Simulation summary

CaCu2Al (space group P63/mmc), element: Al by r2SCAN, harmonic → lowest Γ-point optical phonon frequency (r2SCAN, negative if imaginary) 54 cm^-1, r2SCAN wavenumber of the highest optical mode at Γ excluding the non-analytical term 342 cm^-1, softest cell-doubling zone-boundary phonon in r2SCAN (imaginary frequencies given as negative) 33 cm^-1, largest imaginary phonon frequency (r2SCAN, given as negative, 0 if none) 0 cm^-1, ω_max (r2SCAN) 352 cm^-1, mean phonon wavenumber at the r²SCAN level 175 cm^-1
NaAs (space group P4/mmm) by r2SCAN → 555 nm reflectivity contrast between light polarizations 83 points
MnPbO₃ (space group #186) by r2SCAN+U → E_f -1.62 eV/atom
NiCo₂Fe₃Si₂ (space group #115) by r2SCAN → total magnetic moment per atom 1.42 μB per atom
Li5Sc4NbRh4CdSn5 (space group Cm) by r2SCANh → V/N 16.8 Å³ per atom
InS (space group #160) by HSE06 with spin-orbit coupling where it matters, averaged at 300 K, over all directions → average hole effective mass (HSE06) 0.55 mₑ
PdKCsP₂ (space group #63), (350) surface by r2SCAN+rVV10 → surface energy σ 0.42 J m-2
SrBa₂C₆F₅ (space group #187) by r2SCAN → width of the transparency window above the lowest plasmon 1.43 eV, photon-energy span of the hyperbolic band 1.88 eV, CIELAB chroma C*ab 75, perceptual lightness L* 60, red–green coordinate a* 34, b* component in CIE L*a*b* color space 67
CsNaSn2Sb2 (space group R-3m) by r2SCAN+rVV10 → compression modulus 26 GPa
3C-GeC by r2SCAN+rVV10 → compression modulus 193 GPa
WSi12As6 (space group P-1) by r2SCAN → V/N 21.7 Å³ per atom
IrScTe₃ (space group #29) by r2SCAN → density 7.99 g/cm3, energy relative to competing phases 224 meV/atom, E_coh 4.25 eV/atom, N(EF) 0.04 per eV per atom
CaMnPH (space group P4/nmm) by HSE06 → calculated bandgap energy 1.32 eV
YAlB₂O₆ (space group #148), temperature: 300, grain: 20 by Boltzmann equation in PET-MAD, on a structure that the potential relaxed and DFT didn't → off-diagonal share of the lattice thermal conductivity at 300 K in an MLIP-based BTE calculation 5.02 %, relative contribution of four-phonon processes to the scattering of heat-carrying modes at 300 K, from the Boltzmann transport equation with a machine-learned potential 3.5 %, MFP below which phonons contribute 50% of κ_lat at 300 K (ML potential, BTE) 35.2 nm, κ_lat (a axis, 300 K, MLIP-BTE) 9.22 W m-1 K-1, MLIP-based phonon thermal conductivity in the b direction at 300 K from Boltzmann transport theory 9.22 W m-1 K-1, lattice thermal conductivity κL in the c direction at 300 K from the phonon BTE with a machine learning interatomic potential 8.75 W m-1 K-1
Pt₂PbO₆ (space group #162), temperature: 300, grain: 50 by Boltzmann equation in PET-MAD, on a structure that the potential relaxed and DFT didn't → average lattice thermal conductivity at 300 K for a grain size of 50 nm (BTE, machine-learning potential) 5.09 W m-1 K-1
Mg₃As₂I₁₂ (space group #3) by HSE06 → calculated bandgap energy 2.94 eV
TiCoB (space group Cmcm) by r2SCAN, quasi-harmonic to first order → mean linear thermal expansion coefficient at 300 K from r2SCAN 6.7 ppm/K, r²SCAN mean coefficient of linear thermal expansion (CLTE) between 300 and 1000 K 8.0 ppm/K, r2SCAN-calculated mean Grüneisen constant at 300 K 1.35, thermal pressure coefficient αK_T at 300 K calculated with r²SCAN 4.03 MPa/K
Co₂ZnSe₄ (space group #12) by r2SCAN+rVV10 → phonon mean free path at which the normalized cumulative κL reaches 0.5 (BTE with r2SCAN, T = 300 K) 7.8 nm, r2SCAN BTE 4ph share of heat-carrying phonon scattering at T = 300 K 12.0 %
Bi₂Rb₆O (space group #148) by r2SCAN → V/N 39.7 Å³ per atom
MoS₂ (space group #194) by LDA → compression modulus 61 GPa; vs experimental value: bulk modulus 53.4 GPa (powder, energy-dispersive synchrotron XRD in a diamond anvil cell)
Tl3AsSe3 (space group R3m) by r2SCAN+rVV10 → density 7.38 g/cm3, energy relative to competing phases 88 meV/atom, E_coh 2.89 eV/atom; vs experimental value: density 7.83 g/cm³
TlCuVO4 (space group Pna21) by r2SCAN+U → compression modulus 32 GPa
Heusler SnPd₂Sc (space group #225) by PBEsol → phonon-limited resistivity along the most conductive direction at 300 K 51.49 μΩ cm, electrical resistivity anisotropy ratio (max/min) 1.00, electron-phonon resistivity at 77 K in the Ziman approximation 11.71 μΩ cm, temperature coefficient of the phonon-limited resistivity at 300 K 0.340 % per K, Drude scattering time τ at 300 K 5.0 fs, ħω_p (PBEsol) 4.37 eV
LiK₂P₉ (space group #1), temperature: 300 by Boltzmann equation in PET-MAD, on a structure that the potential relaxed and DFT didn't → isotropic average of the lattice thermal conductivity κl at 300 K from MLP-based BTE calculations 0.25 W m-1 K-1, mean lattice contribution to the thermal conductivity at 300 K with all elements monoisotopic (Boltzmann equation, machine-learnt potential) 0.25 W m-1 K-1, mean relative phonon linewidth at 300 K (BTE, machine-learning potential) 7.39 %, off-diagonal share of the lattice thermal conductivity at 300 K in an MLIP-based BTE calculation 60.48 %, relative contribution of four-phonon processes to the scattering of heat-carrying modes at 300 K, from the Boltzmann transport equation with a machine-learned potential 16.6 %, MFP below which phonons contribute 50% of κ_lat at 300 K (ML potential, BTE) 4.9 nm